Simulation summary

- Na3TeF (space group Pm-3m), -1.6% biaxial strain parallel to (001): HSE12+SOC calculated smallest direct gap 3.572 eV, strain energy 2.362 meV/atom, mean in-plane stress (negative in compression) -1.197 GPa
- HfMgN2 (space group R-3m): r2SCAN+rVV10 calculated smallest direct gap 2.797 eV
- hexagonal cadmium(II) telluride: HSE06 calculated smallest direct gap 1.541 eV [observed: CdTe (P63mc): band gap 1.47 eV (film, UV-Vis absorption)]
- NbScSr2O6 (space group Fm-3m): DD-r2SCANH calculated smallest direct gap 5.012 eV